PBE run on Ba2YCu3O7 (Pmmm) finished: magnetic moment per atom = 0.00 μB per atom
PBE run on cubic ZnTe finished: a = 6.181 angstrom [measured: a = 6.088 Å]
HSE06 with spin-orbit coupling run on Bi2Cs3Br9 (P-3m1, #164), based on the r²SCAN-rVV10 crystal structure finished: calculated band-gap energy = 2.24 eV [measured: optical gap 2.46 eV (layered vacancy-ordered perovskite, powder, UV-vis reflectance)]
PBE run on Li2GeO3 (Cmc21) finished: optical dielectric constant = 3.03
PBE0 run on SnCd2O4 (Pbam, #55), structure relaxed at the r²SCAN level finished: calculated band-gap energy = 2.74 eV
optB88-vdW run on rhombohedral BiFeO3 (R3c) finished: a = 5.602 angstrom, lattice constant c = 13.829 angstrom [measured: a = 5.571, c = 13.868 Å (rhombohedrally distorted perovskite, single crystal, 300 K, hexagonal setting, single-crystal X-ray diffraction)]
LDA run on Ca5(PO4)3F (P63/m) finished: a = 9.196 angstrom, lattice constant c = 6.762 angstrom [measured: a = 9.36, c = 6.88 Å (apatite, X-ray diffraction)]
PBEsol run on orthorhombic Ru2Si3 finished: mean atomic volume = 13.6 Å³ per atom [measured: volume 13.45 Å³/atom (diffraction)]
vdW-DF2 run on Re2O7 (P212121, #19) finished: a = 5.622 angstrom, unit cell dimension b = 12.916 angstrom, lattice constant c = 15.470 angstrom [measured: a = 5.448, b = 12.508, c = 15.196 Å (diffraction, on the paper's own axes)]
PBE run on GaBa2Se4 (P21/c, #14) finished: mean atomic volume = 31.6 Å³ per atom
HSEsol run on ZnY2BaO5 (Pnma, #62) finished: mean atomic volume = 13.4 Å³ per atom [measured: volume 13.81 Å³/atom (diffraction)]
vdW-DF2 run on CeOs4P12 (Im-3) finished: mean atomic volume = 17.2 Å³ per atom